DFT results

PET-OMAD-S (machine-learned potential) run on ZrNiGe₂ (No. 31), under biaxial strain of +1.5% in the (001) plane, other dimensions fixed finished: E_strain = 6.530 meV atom⁻¹, avg. in-plane stress (+ = tension) = 4.244 GPa
GGA-PBEsol run on GeS, two-dimensional crystal, uniaxially strained in-plane by +1.2%, normal to a shortest lattice vector finished: E_vac − E_VBM = 4.6 eV
MACE-MPA-0+D3(BJ) (machine-learned potential) run on GdGa2AlO6 (Cm) finished: isotropic shear modulus μ (Hill approximation) = 61.21 GPa, Young's modulus E in the Hill approximation = 158.3 GPa
SevenNet-l3i5 (machine-learned potential) run on ordered YSc₀.₅In₀.₅N₂ (No. 160), -3.6% biaxial strain parallel to (0001) finished: average volume per atom = 13 Å^3/atom
PET-MAD-S 1.6 (machine-learned potential) run on ordered Zr₀.₅Ti₀.₅Se₂ (No. 119) finished: average volume per atom = 24 Å^3/atom [observed: Zr0.5Ti0.5Se2 (P2/m): volume 23.13 Å³/atom (diffraction)]
GGA-PBE run on Ge₂Bi₂Se₂Te₃ (No. 8) (remark: doubtful: the gap is so narrow that the bands may be inverted) finished: me* = 0.16 mₑ
DFT-LDA run on ordered Mg₀.₅Cd₀.₅Te (No. 156) finished: calculated lowest direct band-gap energy E_dir = 1.258 eV
GGA-PBE run on ScInGa₂O₆ (No. 146), uniaxial [11̄00] strain of -1.2% (remark: doubtful) finished: direction-averaged hole mass mh (harmonic mean) = 1.876 mₑ
r²SCAN run on ordered In₀.₅Ga₀.₅Se₀.₅Te₀.₅ (No. 69), +0.75% biaxial strain parallel to (001) finished: E_strain = 0.494 meV atom⁻¹, avg. in-plane stress (+ = tension) = 0.431 GPa
DFT-LDA run on 1T-HfSe2 (P-3m1), +1.5% biaxial strain in the (0001) plane finished: E_strain = 4.901 meV atom⁻¹, avg. in-plane stress (+ = tension) = 2.166 GPa
GGA-PBE run on Zr₉MoCr₃Ni (No. 194) finished: total magnetic moment per atom = 0.0 Bohr magnetons per atom
r²SCAN run on GeSi₂N₄ (No. 160), at 4 GPa finished: me* = 0.36 mₑ
rev-vdW-DF2 run on Sn4SeTe7 (P3m1) finished: mass density = 6.490 g cm⁻³, mean nearest-neighbor separation = 3.041 Å, a = 4.138 Å, unit-cell parameter c = 24.96 Å, ⟨dNN⟩ (Sn site, 6-fold coordination) = 3.068 Å
GGA-PBE run on PbPtSe4, sheet, on the lattice of SnPtSe4 finished: electron work function = 5.2 eV
DFT-LDA run on SbBN₂ (No. 164) (remark: doubtful) finished: direction-averaged hole mass mh (harmonic mean) = 0.568 mₑ
GGA-PBE run on FeCoNi₂ (No. 225) finished: D(E) averaged from about 0.2 eV below to about 0.2 eV above EF = 1.710 states/eV per atom, average vF = 1.994 10⁵ m/s, spin polarisation in the vicinity of the Fermi level = -81.45 %, maximum atom-resolved spin moment = 2.700 μB